Calculated properties

WN (P63mc), (10-10) face, 7.5 Å thick film
functional: GGA-PBEsol
WF: 4.43 eV
experimental value: WN (phase not stated): work function 5 eV

W2Si3Ge (Amm2), (0 1 0) face, 9.1 Å thick film
functional: GGA-PBEsol
WF: 4.48 eV

ZrNi, (001) thin film, about 8 Å thick, with aluminum in place of the outermost nickel
functional: GGA-PBE
WF: 4.22 eV

NiAl (C2/m), (1 0 0) face, 16.0 Å thick film
functional: GGA-PBEsol
WF: 4.53 eV
experimental value: NiAl (Pm-3m): work function 4.8 eV (single crystal, (110) face)

WMoSi4 (Cmmm), (010) surface, 15.6 Å film
functional: RPBE
WF: 4.38 eV

Al2Cu (P-3m1), (11-20) face, 5.7 Å thick film
functional: GGA-PBEsol
WF: 4.46 eV

HfZrSe2Te2 (Pm), 2D form, 1 ML
functional: GGA-PBE
WF: 4.81 eV

Rh, (111) thin film, ~11 Å thick
functional: r²SCAN
WF: 5.13 eV